DFT results

Crystal	Space group	System	experimental value	Method	Calculated smallest valence-to-conduction band gap at the same k-point [eV]
tantala	Pmmn, #59	-	Ta2O5 (Amm2): band gap = 4.0 eV (powder, diffuse reflectance)	HSE06@PBE	4.623
ordered Mg0.5Zn0.5SiO3	Cm, #8	+1.5% biaxial strain in the (100) plane, other dimensions held	-	DFT-LDA	3.653